Task: estimate the MACE-MPA-0 (machine-learned potential) result for Ru2FeAl in Fm-3m (+1.6% biaxial strain in the (110) plane, other dimensions held) (remark: not the ground state).
Answer: energy relative to the unstrained cell 11.06 meV/atom and mean in-plane stress, positive in tension 7.875 GPa

Task: estimate the PBEsol result for Ca3Fe2O5F2 in I4/mmm (remark: doubtful).
Answer: formation energy -2.51 eV/atom

Q: What does PET-MAD-S 1.6 (machine-learned potential) give for Cd4PbS5 in R3m (remark: without LO-TO splitting)?
A: The highest zone-center phonon frequency is 301 cm-1.

Q: What does PET-MAD-S 1.6 (machine-learned potential) give for ordered WGe0.75Si1.25 in Cm?
A: The lowest optical phonon at the zone centre (negative if imaginary) is 111.6 cm⁻¹.

Task: estimate the HSE06 result for ordered Si0.2Ge0.8 in R-3m (-2% biaxial strain parallel to (11-20)).
Answer: calculated smallest direct gap 0.906 eV
Experiment gives Si0.2Ge0.8 (hexagonal (lonsdaleite, 2H) random alloy, P63/mmc) a band gap of 0.57 eV (nanostructure, 4 K, photoluminescence).

Task: estimate the EAM (force field) result for CoCuNi in P4/nmm.
Answer: elastic constant C44 99.84 GPa, Poisson's ratio (Hill average) 0.302, longitudinal speed of sound in a polycrystal 5.166 km/s, transverse speed of sound in a polycrystal 2.753 km/s and elastic Debye temperature 408.0 K

Q: What does TASK give for BiCs6SbTe6 in R3m?
A: The onset of strong absorption (10 per μm) is 2.817 eV, the reflectance at 589 nm is 14.99 %, the refractive index at 589 nm is 2.264, the extinction coefficient at 589 nm is 0.004, the refractive index at 193 nm is 2.104 and the extinction coefficient at 193 nm is 1.133.

Q: What does PBEsol give for Co4Cu4Pt in I4/mmm?
A: The formation energy is 0.08 eV/atom.

Q: What does vdW-DF2 give for La2Mn2O5 in Pbam (shear strain of +4.5% between the [001] and [010] directions)?
A: The largest spin moment on one atom is 3.355 μB.

Task: estimate the PET-OMAD-S (machine-learned potential) result for AlC2PbSc4 in P-6m2.
Answer: volume 17.8 Å³/atom

Task: estimate the HSE06+BSE result for CuNa5O2Te in P4/mmm.
Answer: binding energy of the lowest direct exciton 1.674 eV

Q: What does SCAN+rVV10 give for Mg2Sc6O in Fm-3m?
A: The density of states within about 0.2 eV of the Fermi level is 0.955 states/eV per atom.

Task: estimate the PET-MAD-S 1.6 (machine-learned potential) result for Ge5O12Si in Cm (at 6 GPa).
Answer: volume 12.6 Å³/atom

Q: What does B3LYP give for silver gallium sulfide in P3m1?
A: The calculated smallest direct gap is 2.155 eV.
When AgGaS2 (chalcopyrite, I-42d) is measured, the band gap is 2.7 eV (298 K).

Q: What does r2SCAN give for Se4V5 in I4/m?
A: The volume is 16.0 Å³/atom.

Task: estimate the r2SCAN result for ordered Hf0.5Ti0.5MnCu4Ga2 in I4/mmm.
Answer: formation energy -0.20 eV/atom